{"formula": "In0.625V0.375N", "sg": "P63mc", "case": "random alloy", "xc": "DFT-r2SCAN", "remark": "The cell didn't keep the structure that is given, since its atoms moved up to 0.9 Å from their sites, so its values are those of a distorted form", "V/N [Å³ per atom]": 14.1}
{"formula": "Zr0.5Ti0.5N", "sg": "Fm-3m", "case": "random alloy", "xc": "DFT-r2SCAN", "V/N [Å³ per atom]": 10.8}
{"formula": "CdSe1−xSx (x = 0.743)", "sg": "F-43m", "case": "random solid solution", "xc": "r2SCAN+rVV10", "V/N [Å³ per atom]": 25.9}
{"formula": "NbRh3", "sg": "Pm-3m", "xc": "DFT-r2SCAN", "V/N [Å³ per atom]": 14.4, "lab value": "volume = 14.34 Å³/atom (diffraction)"}
{"formula": "InxGa1−xP (x = 0.369)", "sg": "F-43m", "case": "random solid solution", "xc": "r2SCAN+rVV10", "V/N [Å³ per atom]": 21.9}
{"formula": "Se0.938Fe0.062O2", "sg": "P42/mbc", "case": "random alloy", "xc": "r2SCAN+rVV10", "remark": "The cell didn't keep the structure that is given, since its atoms moved up to 1.2 Å from their sites and it was strained by 5%, so its values are those of a distorted form", "V/N [Å³ per atom]": 14.4}
{"formula": "PdxNi1−xTe2 (x = 0.25)", "sg": "P-3m1", "case": "random solid solution", "xc": "r2SCAN+rVV10", "V/N [Å³ per atom]": 23.1}
{"formula": "(InxSc1−x)2O3 (x = 0.375)", "sg": "Ia-3", "case": "random solid solution", "xc": "DFT-r2SCAN", "V/N [Å³ per atom]": 12.4}
{"formula": "Ba3Bi4O12", "sg": "Im-3m", "xc": "DFT-r2SCAN", "V/N [Å³ per atom]": 16.5}
{"formula": "Co2MnGe0.75Ga0.25", "sg": "Fm-3m", "case": "random solid solution", "xc": "DFT-r2SCAN", "V/N [Å³ per atom]": 11.5}
{"formula": "IrAl2.25Mg0.75", "sg": "P63/mmc", "case": "random solid solution", "xc": "DFT-r2SCAN", "V/N [Å³ per atom]": 16.0}
{"formula": "Ti0.5V1.5GeC", "sg": "P63/mmc", "case": "random alloy", "xc": "DFT-r2SCAN", "V/N [Å³ per atom]": 12.1}
{"formula": "LixAg1−xTaO3 (x = 0.25)", "sg": "R3c", "case": "random solid solution", "xc": "DFT-r2SCAN", "V/N [Å³ per atom]": 11.9}
{"formula": "VxSn1−xO2 (x = 0.375)", "sg": "P42/mnm", "case": "random solid solution", "xc": "r2SCAN+U", "V/N [Å³ per atom]": 11.2}
{"formula": "SnTe0.733Sb0.267", "sg": "Fm-3m", "case": "random alloy", "xc": "r2SCAN+rVV10", "V/N [Å³ per atom]": 30.5}
{"formula": "Hf0.5Zn0.5Rh", "sg": "Pm-3m", "case": "random alloy", "xc": "DFT-r2SCAN", "V/N [Å³ per atom]": 15.2}